Simulation summary

When C16H10HgN4O2 (space group P-1) (at 1.5 gigapascals) is calculated with rVV10, the mean atomic volume is 9.6 Å^3/atom. Experiment gives C16H10HgN4O2 (P-1) at ambient pressure a volume of 10.44 Å³/atom (85 K, diffraction).

When Ga5AlCu2Ni2Ir2 (space group I4mm) (at 8 gigapascals) is calculated with r2SCAN, the mean atomic volume is 12.5 Å^3/atom.

We ran rev-vdW-DF2 on NbBiSn2O6 (space group R3) (+3% axial strain in the [11-20] direction) and found that its mean atomic volume is 17.8 Å^3/atom.

We ran PBEsol on Zr4Si2CN (space group P-3m1) and found that its mean atomic volume is 15.4 Å^3/atom.